1. Cd4HgTe5 (R3m, No. 160): PET-MAD-S 1.6 (machine-learned potential) compression modulus 37 GPa
2. Ag2HgBr2I2 (P1), +1.5% biaxial strain in the (010) plane: revM11 calculated energy band gap 6.7 eV
3. BaCu2Se2 (P-3m1, No. 164): DFT (PBEsol) calculated direct band gap 0.515 eV [experiment: BaCu2Se2 (Pnma): band gap 1.63 eV (diffuse reflectance)]
4. hexagonal tantalum diboride: DFT (PBEsol) (remark: doubtful: two programs disagree under PBEsol) basal-plane resistivity due to electron-phonon scattering at 300 K 9.591 uOhm cm, phonon contribution to the c-axis resistivity at 300 K 9.328 uOhm cm, electron-phonon coupling strength λ 0.855 [experiment: resistivity 14 μΩ cm (298 K, probably sintered sample), resistivity 37 μΩ cm (hexagonal)]